| Compound | Symmetry | Case | Theory | Remark | Result | measured |
|---|---|---|---|---|---|---|
| TiSnS2Se2 | P2/m, no. 10 | - | PBE+D3(BJ) | - | atomic volume 22 Å^3/atom | - |
| chalcopyrite lithium indium telluride(1 1 0) | I-42d, no. 122 | film 13.8 angstroms in thickness | PET-OMat-S (machine-learned potential) | - | surface energy 0.3 J/m^2 | - |
| L12 PdCu3 | Pm-3m | (111) surface, 10.6 Å film | MACE-MPA-0 (machine-learned potential) | - | surface energy 1.3 J/m^2 | - |
| SrAg2(1 1 0) | Imma, no. 74 | film 6.2 angstroms in thickness | PBE+D3(BJ) | - | DOS near EF (about ±0.2 eV) 0.413 states/eV per atom | - |
| W4BO | I-4m2 | (100) surface, 6.5 Å film | PBE | - | ⟨dNN⟩ 2.136 Å; film thickness measured between the outermost atomic centers 5.678 Å; shortest nearest-neighbor distance 2.003 Å | - |
| Ba3Cd2Sb4 | C2/m, no. 12 | - | SevenNet-0 (machine-learned potential) | - | atomic volume 36 Å^3/atom | volume 34.31 Å³/atom (120 K, diffraction) |
| MnFe2Al | Immm, no. 71 | neutral Al vacancy, +0.75% biaxial strain in the (100) plane (cubic {110}), 32-atom supercell | PBEsol | - | average outward breathing displacement of the defect's nearest neighbours -0.099 Å; largest displacement of a host atom 0.105 Å | - |
| YScTa2O8 | P2, no. 3 | Zr substituting for Sc, 1 out of 4 | PBE | - | ΔE_sub 1.8 eV | - |
| VW2Ge3Si3 | Cm, no. 8 | As substituting for Si (next to 2 Ge, 3 Si, 2 V and 3 W), 1 out of 9 | PBEsol | - | cell parameter a 12.57 Å; lattice parameter b 3.241 Å; unit cell dimension c 7.992 Å; mean distance between the dopant and its 10 nearest neighbours 2.659 Å; ΔV/V (per-atom volumes) 0.642 % | - |
| w-indium nitride | - | - | MACE-MPA-0 (machine-learned potential) | - | elastic stiffness coefficient c44 49.40 GPa; Poisson's ratio from the Hill-averaged bulk and shear moduli 0.300; polycrystalline longitudinal sound velocity 5.247 km s⁻¹; S-wave velocity of the polycrystalline material 2.806 km s⁻¹; elastic Debye temperature θD 369.0 K | Debye temperature 660 K (298 K); InN (P63mc): C44 55 GPa (film, grazing-incidence inelastic x-ray scattering) |
| BaSrAl8 | C2/m, no. 12 | In substituting for Al (site 3 of 3), 1 out of 24 | SCAN | doubtful: it includes the strain energy of another functional's geometry | ΔE_sub -0.2 eV | - |
| Ru2CoNiAl4 | R-3m | Pd substituting for Ru, 1 in 8 | PBEsol | - | cell parameter a 4.126 Å; unit cell dimension c 20.19 Å; mean distance between the dopant and its 8 nearest neighbours 2.565 Å; ΔV/V (per-atom volumes) 0.518 % | - |
| Si2CGe | P63mc, no. 186 | Ga substituting for Si (3-fold site), 6.25% Ga substitution | LAK | - | DOS near EF (about ±0.4 eV) 0.115 states/eV per atom | - |
| FeTeS | P21/c, no. 14 | - | LDA | doubtful: it includes the strain energy of another functional's geometry | E_form -0.3 eV per atom | - |
| HfPt2Se6 | C2/m | - | PBE+D3(BJ) | without LO-TO splitting | highest Γ-point phonon frequency 230 cm⁻¹ | - |
| zinc-blende SiGe(1 1 0) | - | 5.9 Å film with H-terminated surfaces | PBEsol | - | electron affinity (EA) 3.2 eV | - |